The (001) surface of KAu8Ga14 (I4/mmm) was studied in r²SCAN+rVV10, where its surface energy equals 0.7 J m⁻².
Within r²SCAN+rVV10, VO2F (Cmcm) is found to have a mean atomic volume of 12 Å^3/atom.
Within Boltzmann equation in r²SCAN+U, MgNiMnF6 (Pmn2_1) (temperature: 300) (remark: without scattering by spins) is found to have an average lattice thermal conductivity at room temperature (r2SCAN+U) of 7.40 W/m·K, a minimum over directions of the lattice thermal conductivity κl at room temperature from Boltzmann transport using r2SCAN with a Hubbard U correction of 4.81 W/m·K and a ratio of maximum to minimum directional lattice thermal conductivity at room temperature from the Boltzmann transport equation with r2SCAN+U of 2.34.
Ca2Y3Bi4Hf3O8 (Amm2) was studied in DFT (PBEsol), where its mass density equals 8.35 g/cm^3, its energy relative to the most stable decomposition products equals 23 meV atom⁻¹ and its total DOS at the Fermi energy equals 0.14 per eV per atom.
CaHf2N3 (Pnma) was studied in DFT (r2SCAN), where its magnetic moment equals 0.0 μB/atom.
Within r²SCAN+rVV10, PtI2 (R-3) is found to have a κ_lat along the a axis at room temperature from the phonon Boltzmann equation in r2SCAN of 0.84 W/m·K, a b-axis lattice thermal conductivity at room temperature from the Boltzmann transport equation with r2SCAN of 0.84 W/m·K, a c-axis lattice thermal conductivity at room temperature from the Boltzmann transport equation with r2SCAN of 0.73 W/m·K, a phonon mean free path at 50% cumulative lattice thermal conductivity at room temperature (BTE, r2SCAN) of 54.6 nm, a κL (avg., isotopically pure, 300 K, r2SCAN-BTE) of 0.81 W/m·K and a τ_4ph⁻¹/τ_tot⁻¹ for heat-carrying modes (r2SCAN-BTE, T = 300 K) of 12.2 %.
Tb5O4F7 (Aem2) was studied in hybrid DFT (HSE06) (remark: 4f levels left out), where its calculated Eg equals 6.3 eV.
Within r²SCANh, of the electrons alone, at long wavelengths, CuAlSiAs2S (C222_1) is found to have an optical anisotropy Δn of 0.045 and a n of 2.946.
Within Boltzmann equation in PET-MAD, on a structure that the potential relaxed and DFT didn't, Y4Bi3O6F9 (Pc) (temperature: 300) is found to have an average lattice thermal conductivity at room temperature from the Boltzmann transport equation with a machine-learned potential of 1.33 W/m·K, a lattice contribution to the thermal conductivity at room temperature, maximum over all directions (Boltzmann transport, machine-learnt potential) of 1.82 W/m·K, a MLIP-BTE phonon thermal conductivity at room temperature, minimised over all directions of 1.05 W/m·K, a ratio of maximum to minimum directional lattice thermal conductivity at room temperature from the Boltzmann transport equation with a machine learning interatomic potential of 1.73, an average isotopically pure lattice thermal conductivity at room temperature (BTE, machine-learning potential) of 1.34 W/m·K and an average phonon linewidth-to-frequency ratio at room temperature from the Boltzmann transport equation with a machine-learned interatomic potential of 4.72 %.
AlSi2C2N (P3m1) was studied in r²SCAN+rVV10, where its ΔEf equals -0.7 eV/atom.
Within DFT (r2SCAN), Ba4Ta6O19 (I23) is found to have a modulus of elasticity in shear of 47 GPa and a Young modulus of 120 GPa.
TiSnO3 (I4/m) was studied in DFT (r2SCAN), where its calculated Eg equals 1.6 eV. Experimentally, TiSnO3 (R-3) has a band gap of 1.82 eV (powder, diffuse reflectance).
KBa4Be4V2O6(BO3)4ICl2 (P42nm) was studied in DFT (PBEsol), where its ΔEf equals -2.6 eV/atom.
Lu2Ir5InB2 (P4/mbm) was studied in DFT (r2SCAN), where its magnetic moment equals 0.0 μB/atom.
Zr4Nb4Ni (C2/m) was studied in DFT (r2SCAN), where its ΔEf equals -0.1 eV/atom.
Within Boltzmann equation in r²SCAN, Rb2CdZn2Sn2Sb6 (I-42m) (temperature: 300) is found to have an isotropic average of the lattice thermal conductivity tensor at room temperature (Boltzmann transport, r2SCAN meta-GGA) of 0.96 W/m·K, a lattice thermal conductivity along the least conductive direction at room temperature (BTE, r2SCAN) of 0.96 W/m·K, a lattice thermal conductivity anisotropy ratio κ_max/κ_min at room temperature (BTE, r2SCAN) of 1.00, an average phonon broadening relative to mode frequency at room temperature from the BTE with the r2SCAN functional of 1.98 % and a relative coherence contribution to the lattice thermal conductivity at room temperature (BTE, r2SCAN) of 14.80 %.
Within strained cells' levels (r²SCAN, without spin-orbit coupling), Au3Sn5P6 (I-43m) (temperature: 600, bands: hse06, carriers: holes, doping: 19) is found to have a hole deformation potential of 3.3 eV.
The (110) surface of MgZr2N3 (I4/mmm) was studied in DFT (r2SCAN), where its work function Φ equals 2.2 eV.
Within r²SCAN+rVV10, the (121) surface of Ag3SnGe3SiP6 (I222) (remark: may be polar) is found to have a surface energy of 1.0 J m⁻².
Ca3CdO4 (Pm-3m) was studied in DD-r²SCANH with spin-orbit coupling, where its calculated Eg equals 3.7 eV.
Within DFT (r2SCAN), Ca3Al2Si3O12 (Ia-3d) is found to have a mean refractive index change per unit pressure of 0.41 10⁻³ per GPa, a stress-optical constant C_max of 1.58 per TPa, a maximum acousto-optic figure of merit M2 for longitudinal waves of 0.06 10⁻¹⁵ s³/kg and a maximum Brillouin figure of merit n⁷p²/(ρv) of 8.6 10⁻⁹ m² s/kg.
Ba2LaAs2Cl (P-3m1) was studied in r²SCAN, harmonic, where its min ω_opt(Γ) (r2SCAN, < 0 if imaginary) equals 56 1/cm, its highest Γ-point phonon frequency without LO-TO splitting (r2SCAN) equals 175 1/cm, its ω_min at cell-doubling q-points (r2SCAN, negative if imaginary) equals 24 1/cm, its largest imaginary phonon frequency (r2SCAN, given as negative, 0 if none) equals 0 1/cm, its highest phonon frequency calculated with r2SCAN equals 190 1/cm and its mean phonon wavenumber at the r²SCAN level equals 105 1/cm.
Within DFT (r2SCAN), BaN4 (Pnma) is found to have a K0 of 28 GPa.
A (10-17) slab of CaScTaNbO3N3 (R3) was studied in DFT (r2SCAN) (remark: may be polar), where its surface energy equals 1.6 J m⁻².